Sr2ZrTiO6 (I4/m, No. 87) (-0.75% uniaxial strain along [110]) was studied in DFT-HSE06, where its calculated band gap Eg equals 4.1 eV.
ordered InSb0.5As0.5 (P-4m2, No. 115) was studied in B3PW91, where its calculated band gap Eg equals 0.0 eV. Experimentally, InSb0.5As0.5 (alloy, zinc blende, F-43m) has a band gap of 0.11 eV (film, 5 K, magneto-infrared transmission).
WS2 (P6_3/mmc, No. 194) (+4.5% uniaxial strain along [1-100]) was studied in PBE+D3(BJ), where its calculated band gap Eg equals 0.9 eV. As measured, WS2 (layered van der Waals crystal, P63/mmc) has a band gap of 1.4 eV (300 K, ionic liquid-gated ambipolar transistor transfer curves).
Within DFT-HSE06, MgO (F-43m) is found to have a calculated band gap Eg of 5.2 eV. Experimentally, MgO (rocksalt, Fm-3m) has a band gap of 7.77 eV (300 K).